Calculated properties

According to BEEF-vdW, Heusler Pd2ZrAl (space group Fm-3m) has a lattice constant a of 6.488 Å. Measurements on it find a = 6.394 Å (polycrystal, powder X-ray diffraction).
At the r²SCANh level, YNi2B2C (space group I4/mmm) shows an isotropic shear modulus of 80.1 GPa, an isotropic Young's modulus of 212 GPa, an isotropic Poisson's ratio of 0.322, an elastic constant C11 of 307 GPa, an elastic constant C12 of 144 GPa and an elastic constant C13 of 152 GPa. In experiments on YNi2B2C (I4/mmm), the C11 is 294 GPa (single crystal, 300 K, resonant ultrasound spectroscopy), the C12 is 143.9 GPa (77 K, ultrasonic phase method) and the C13 is 125 GPa (single crystal, 300 K, resonant ultrasound spectroscopy).
According to optB86b-vdW, UB4 (space group No. 127) has a magnetic moment of 0.0 μB/atom.
According to RPBE, B2 YCu has a volume of 22 Å³/atom.
According to HSE06, PrNi (space group No. 63) has a lattice constant a of 3.772 Å, a lattice constant b of 10.654 Å and a lattice constant c of 4.435 Å. When PrNi (Cmcm) is measured, a = 3.831, b = 10.543, c = 4.369 Å (diffraction, on the paper's own axes).
At the SCAN level, NaCl-type KI shows a lattice constant a of 7.052 Å. Measurements on KI (Fm-3m) find a = 7.05 Å (298 K).
According to LDA, Ni3(BO3)2 (space group No. 58) has a spin moment of Ni of 1.44 μB.
At the B3LYP level, Mn3Ta2O8 (space group I41/a) shows a lattice constant a of 11.381 Å and a lattice constant c of 9.901 Å. Measurements on Mn3Ta2O8 (I41/a) find a = 11.213, c = 9.772 Å (100 K, diffraction).
According to RPBE, FeSi-type MnSi has a formation energy of -0.4 eV/atom. Experiment gives it a formation enthalpy of -60.7 kJ/mol, or -0.315 eV/atom (298 K).
According to r2SCAN, wurtzite BeO (space group P63mc) (remark: of the electrons alone, at long wavelengths) has a birefringence of 0.0166. As measured, BeO (P63mc) has a size of the birefringence of 0.015 (bromellite, at 589 nm).
At the B3LYP level, BaB6 (space group No. 221) shows a formation energy of -0.5 eV/atom. Experiment gives it a formation enthalpy of -79.6 kcal/mol, or -0.493 eV/atom (298 K).
According to G0W0 from r²SCAN, K2ReH9 (space group P-62m) (on the r2SCAN structure) has a calculated least direct gap of 8.04 eV.
At the r2SCAN level, Eu (space group No. 229) shows a volume of 43 Å³/atom.
At the LAK level, Sr2Co2O5 (space group Ima2) (remark: in its own antiferromagnetic order) shows a magnetic moment of 0.0 μB/atom.
At the r²SCAN+D3 level, AlB2-type MgB2 (space group P6/mmm) shows a formation energy of -0.2 eV/atom. Experimentally, it has a formation enthalpy of -13.3 kcal/mol, or -0.192 eV/atom (298 K).
According to RPBE, marcasite CrSb2 has a lattice constant a of 6.111 Å, a lattice constant b of 6.989 Å and a lattice constant c of 3.348 Å. When CrSb2 (Pnnm) is measured, a = 6.02 Å (γ oP6, on the paper's own axes).
At the AM05 level, GdPt (space group Pnma) shows a magnetic moment of 3.6 μB/atom. Experimentally, it has a net moment of 3.35 μB/atom (at 4.2 K, from the spontaneous magnetisation).
At the HSE06 level, phenacite-type Ge3N4 shows a volume of 12 Å³/atom.
According to r²SCAN0, thortveitite-type Mn2P2O7 has a formation energy of -2.5 eV/atom.
According to r²SCAN+D3, TbPO4 (space group No. 141) has a static dielectric constant of 8. As measured, TbPO4 (I41/amd) has a static permittivity of 8.5 (ceramic, microwave frequency).
According to revPBE, Pt2B (space group P63/mmc) has a lattice constant a of 2.954 Å and a lattice constant c of 10.454 Å.
At the r²SCANh, Reuss's bound, as under hydrostatic pressure level, orthoferrosilite (FeSiO3) shows a bulk modulus of 89 GPa. As measured, it has a bulk modulus of 101 GPa (295 K, Voigt-Reuss-Hill average of measured elastic constants).
At the HSE06+D3 level, orthorhombic TbMnO3 shows a highest phonon at Γ with LO-TO splitting of 751 cm⁻¹.
At the vdW-DF3-opt2 level, PrScO3 (space group Pnma) shows a lattice constant a of 5.804 Å, a lattice constant b of 8.030 Å and a lattice constant c of 5.604 Å. In the lab, it shows a = 5.78, b = 8.024, c = 5.607 Å (orthorhombic perovskite, Pnma setting, powder X-ray diffraction, on the paper's own axes).
At the PET-OMAD, harmonic, on a structure that the potential relaxed and DFT didn't level, chalcopyrite CuInS2 (space group I-42d) (remark: without LO-TO splitting) shows a highest zone-center phonon of 314 cm-1. As measured, CuInS2 (I-42d) has a highest zone-centre phonon of 328 cm⁻¹ (infrared spectroscopy).
According to revPBE+D3, parawollastonite-type CdSiO3 has a formation energy of -2.1 eV/atom. As measured, CdSiO3 (P21/c) has a formation enthalpy of -1189 kJ/mol (monoclinic, 298 K).
At the r2SCAN level, L21 Rh2MnGe shows a lattice constant a of 6.039 Å. In the lab, it shows a = 6.04 Å (L2_1 Heusler, X-ray powder diffraction).
At the r2SCAN level, C15 HfCo2 (space group Fd-3m) shows a formation energy of -0.3 eV/atom. In experiments on it, the formation enthalpy is -118.2 kJ/mol (298 K, direct synthesis calorimetry).
At the BLYP level, cubic Mg2Sn shows a formation energy of -0.3 eV/atom. In experiments on it, the formation enthalpy is -76.57 kJ/mol (antifluorite, 300 K).
According to OFR2, PdPb2 (space group No. 140) has a longitudinal speed of sound of 2.91 km/s, a transverse speed of sound of 1.27 km/s and a Debye temperature of 149 K. In experiments on it, the Debye temperature is 152 K (calorimetric, low-temperature specific heat).
According to HSEsol, scheelite-type SrMoO4 has a formation energy of -2.6 eV/atom. Measurements on it find a formation enthalpy of -369.8 kcal/mol (298 K).
According to rVV10, SmAlO3 (space group Pnma) (remark: 4f levels left out) has a calculated band gap of 4.7 eV.